First-principles data

At the HSE06 level, Al2GeSe [I-42d, no. 122] (under 4 GPa pressure) shows a volume of 22 Å^3/atom.
According to HSE06, YBaSe2Cl [P4/mmm, no. 123] has a volume of 31 Å^3/atom.
At the GFN1-xTB (tight binding) level, In4N3P [Cm] (+2.4% biaxial strain in the (001) plane) shows a volume of 20 Å^3/atom.
According to PET-OMat-S (machine-learned potential), Sn4GeTe5 [R-3m] has a volume of 32 Å^3/atom.
At the PBEsol level, In5Pd [P4/mmm, no. 123] (ε_[110] = +0.75%, uniaxial) shows a volume of 25 Å^3/atom.
According to HSE06, Sr6IrO [P-31m] (-0.8% uniaxial strain along [0001]) has a volume of 40 Å^3/atom.
At the PBEsol level, Al2Ag3Cu3Ni2 [Pm, no. 6] shows a volume of 14 Å^3/atom.
At the r2SCAN level, MoZr5Si4 [P4/m, no. 83] shows a volume of 18 Å^3/atom.
According to r²SCAN+rVV10, CSe2 [Pa-3, no. 205] (under 4 GPa pressure) has a volume of 23 Å^3/atom.
At the r²SCAN+D3(BJ)-ATM level, AgSbS16F6 [C2/c, no. 15] (under 0.5 GPa pressure) shows a volume of 21 Å^3/atom. Experimentally, AgSbS16F6 (C2/c) at ambient pressure has a volume of 21.92 Å³/atom (diffraction).
According to SevenNet-0 (machine-learned potential), Hf3ZrO2 [C2/m] has a volume of 16 Å^3/atom.
At the PBEsol level, Ni2TaIn [P4/mmm, no. 123] shows a volume of 15 Å^3/atom.
According to EAM (force field), W2TiTa [Fm-3m, no. 225] has a volume of 17 Å^3/atom.
At the PBEsol level, BaCaGeS4 [P21/m] (-2% uniaxial strain along [100]) shows a volume of 25 Å^3/atom.
At the r2SCAN level, ZnAl2SnO6 [R3] (R3 order with 23% unlike pairs) shows a volume of 10 Å^3/atom.
According to r²SCAN+D3(BJ), Ti2Ta2Se7Te [Pm] (-2% biaxial strain in the (001) plane) has a volume of 22 Å^3/atom.